First-principles data

When PrMnO3 (Pnma) is measured, the band gap is 1.0 eV (perovskite, 30 K, pump-probe reflectance action spectrum).
Q: What does HSE give for PrMnO3 (space group Pnma) (remark: 4f levels left out)?
A: The computed electronic band gap is 1.31 eV.